Computed values

Compound & Space group & Case & Method & V/N [Å³/atom] & expt. \\
\hline
Fe5Al6 & I4/mmm & - & r2SCAN+rVV10 & 12.2 & - \\
Al3BN4 & P1 & treated as non-magnetic & hybrid DFT (HSE06) & 9.7 & - \\
HfMoN & P4/nmm & - & DFT (r2SCAN) & 13.1 & - \\
Gd2Ni7 & R-3m & - & DFT (r2SCAN) & 13.9 & volume = 14.26 Å³/atom (diffraction) \\
A15 Mo3Ge & Pm-3n & - & DFT (r2SCAN) & 15.0 & - \\
LiMg2GaSe4 & I-42m & - & r2SCAN+rVV10 & 24.6 & - \\
4H-SnSe2 & P6_3mc & - & optB86b-vdW & 26.2 & SnSe2 (P-3m1): volume = 25.74 Å³/atom (diffraction) \\
Mn3Ni9Ga4 & Pm-3m & - & DFT (r2SCAN) & 11.8 & - \\